Computed values

[r²SCAN] α-quartz silica: V/N = 12.6 Å^3/atom; vs observed: volume = 12.56 Å³/atom (diffraction)